First-principles data

Measurements on BaMgF4 (Cmc21) find a volume of 14.43 Å³/atom (10 K, diffraction). When BaMgF4 (barium magnesium fluoride) in Cmcm is calculated with r2SCAN+SOC, the volume is 14 Å³/atom.
When AgIn5 in Cmmm is calculated with GGA-PBEsol, the volume is 24 Å³/atom.
We ran GGA-PBEsol on RbSbTe2 in R3m and found that its volume is 36 Å³/atom.
When Hf4NO in P2_1/c is calculated with SevenNet-0 (machine-learned potential), the volume is 15 Å³/atom.
When Mg3Si2 (magnesium silicide) in P4/mbm is calculated with GGA-PBEsol, the volume is 19 Å³/atom.
When Ru6GaGe (ruthenium gallium germanide) in P-6m2 is calculated with MS-B86bl, the volume is 14 Å³/atom.
We ran r2SCAN+D3(BJ)-ATM on PdSiGe2P2 in P1 and found that its volume is 18 Å³/atom.
We ran r2SCAN+D3(BJ) on AuNbS3 (gold niobium sulfide) in P2_1/m and found that its volume is 21 Å³/atom.
We ran r²SCAN on Pd20AgAu3 in I4/mmm and found that its volume is 15 Å³/atom.
As measured, TiPd3 (Pm-3m) has a volume of 13.94 Å³/atom (diffraction). When TiPd3 in I4/mmm is calculated with GGA-PBEsol, the volume is 15 Å³/atom.
We ran GGA-PBEsol on the Y-In compound YIn6 in P4/nbm and found that its volume is 26 Å³/atom.
We ran PET-OMAD-S+D3(BJ) (machine-learned potential) on Ba2YTaO6 (barium yttrium tantalum oxide) in I4/m and found that its volume is 15 Å³/atom.
We ran GGA-PBEsol on ZrTa7C4 in P3m1 and found that its volume is 14 Å³/atom.
When BaMgBi2O5 (barium magnesium bismuth oxide) in Immm is calculated with WC, the volume is 15 Å³/atom.
We ran r²SCAN on the Ti-Ag-Al compound Ti2AgAl3 in Cmmm and found that its volume is 16 Å³/atom.
When Li2Bi2SeS in Pm is calculated with PET-OMAD-S+D3(BJ) (machine-learned potential), the volume is 23 Å³/atom.